| Crystal | Symmetry | Case | Functional | Remark | Volume [Å^3/atom] | measured |
|---|---|---|---|---|---|---|
| GaAlN₂ | Cm | - | r²SCAN | - | 10.9 | - |
| Ta₃VO₁₀ | Pm | ε_biax = +0.75% in the (100) plane | PBEsol | - | 13.5 | - |
| SnGe | I-4m2 | +2.4% uniaxial strain along [110] | PBEsol | - | 22.8 | - |
| HfMoN₂ | P3̄m1 | - | r²SCAN | - | 10.9 | - |
| Zn₃InAlO₆ | R3m | at p = 6 GPa | PET-MAD-S 1.6 (machine-learned potential) | - | 11.5 | - |
| InGaN2 | R3m | -0.5% uniaxial strain along [0001] | PET-OMat-S (machine-learned potential) | - | 13.9 | - |
| HfSi₂N₄ | P2₁/m | - | PBEsol | - | 12.2 | - |
| tin antimonide | P4/mmm | - | RPBE | - | 30.3 | SnSb (Fm-3m): volume 28.79 Å³/atom (diffraction) |
| In₃GaAs₄ | P4̄3m | - | PBE | - | 28.1 | - |
| n = 3 Ruddlesden–Popper Sr₄Ti₃O₁₀ | - | uniaxial [100] strain of +0.8% | PBEsol | - | 12.6 | - |
| SiZr₃O₈ | Pmmm | - | MACE-MPA-0 (machine-learned potential) | - | 10.5 | - |
| Al₃InN₄ | Pmmm | - | PBEsol | - | 9.5 | - |
| Cs3BrI2 | I4/mmm | - | SevenNet-l3i5 (machine-learned potential) | - | 57.4 | - |
| LuScTa₂O₈ | Cm | uniaxial [100] strain of -3% | r²SCAN | - | 14.1 | - |
| BaCaTi₂O₆ | R3m | - | rigid-ion Morse (force field) | doubtful | 12.2 | - |
| Ga₃AlO₆ | R3 | - | r²SCAN+D4 | - | 9.3 | - |
| HfTiSiGe | Pmm2 | - | PBEsol | - | 16.5 | - |
| silicon(IV) oxide | C2/c | uniaxial [001] strain of -1.6% | PBEsol | - | 14.8 | unstrained SiO2 (C2/c): volume 17.22 Å³/atom (diffraction) |
| Zn₃S₂Se | P3m1 | P3m1 chemical order, 17% hetero-pairs | r²SCAN | - | 20.6 | - |
| BaSrNbTiO₆ | P4mm | ε_biax = +1.2% in the (001) plane | SevenNet-0 (machine-learned potential) | - | 13.6 | - |
| InGa₃O₆ | Cm | ε_biax = +3% in the (010) plane | PBE | - | 12.4 | - |
| 2H-BaMnO3 | P63/mmc | -1% biaxial strain in the (10-10) plane | SevenNet-0 (machine-learned potential) | not the ground state | 14.2 | unstrained BaMnO3 (P63/mmc): volume 13.54 Å³/atom (diffraction) |
| paraguanajuatite (dibismuth triselenide) | - | - | PBE+D3 | - | 29.1 | volume 28.38 Å³/atom (diffraction) |
| PbGe₂Se₃ | P3̄m1 | ε_biax = -0.8% in the (0001) plane | PBEsol | - | 23.4 | - |